Computed values

crystal	space group	case	lab value	theory	remark	result
W2GaC	P63/mmc	at 1.5 GPa	-	AM05	-	density of states within about 0.2 eV of the Fermi energy 0.515 states/eV per atom
In3Ga3AlSb7	R3m	-	-	SevenNet-l3i5 (machine-learned potential)	-	formation energy -0.12 eV/atom
Rb3KSe2	P-4m2	-	-	HSE	-	cell volume per atom 42.4 Å³ per atom
AgCdGaSe3	Cm	-	-	GGA-PBEsol	-	lowest ω_opt(Γ) (< 0 if imaginary) 28.96 cm^-1
CaMnRhP2	I-4m2	-1% uniaxial deformation along [100]	-	HSE	-	calculated band gap Eg 0.00 eV
NbGa	Cmcm	-	-	r²SCAN	-	density of states within about 0.2 eV of the Fermi energy 0.250 states/eV per atom; mean Fermi velocity ⟨vF⟩ 4.346 10⁵ m/s
Rb4HCl2Br	P2/m	-	-	PBEsol+D3(BJ)	-	calculated band gap Eg 3.63 eV
Mg2Si	Fm-3m	-	highest zone-centre phonon = 267 cm⁻¹ (at 300 K)	vdW-DF2	without LO-TO splitting	highest optical phonon frequency at Γ 251 cm^-1
Ba3Sc4O9	R-3m	-	-	GGA-PBEsol	-	compression modulus 130 GPa
Zn3N2	P-3m1	-	-	r²SCAN	-	cell volume per atom 10.9 Å³ per atom
Al4PAsSb2	R3m	-	-	GGA-PBEsol	-	cell volume per atom 25.2 Å³ per atom
Mo2Ru3Ni	P-6m2	+6.75% shear strain between [11-20] and [1-100]	-	r²SCAN	-	calculated band gap Eg 0.00 eV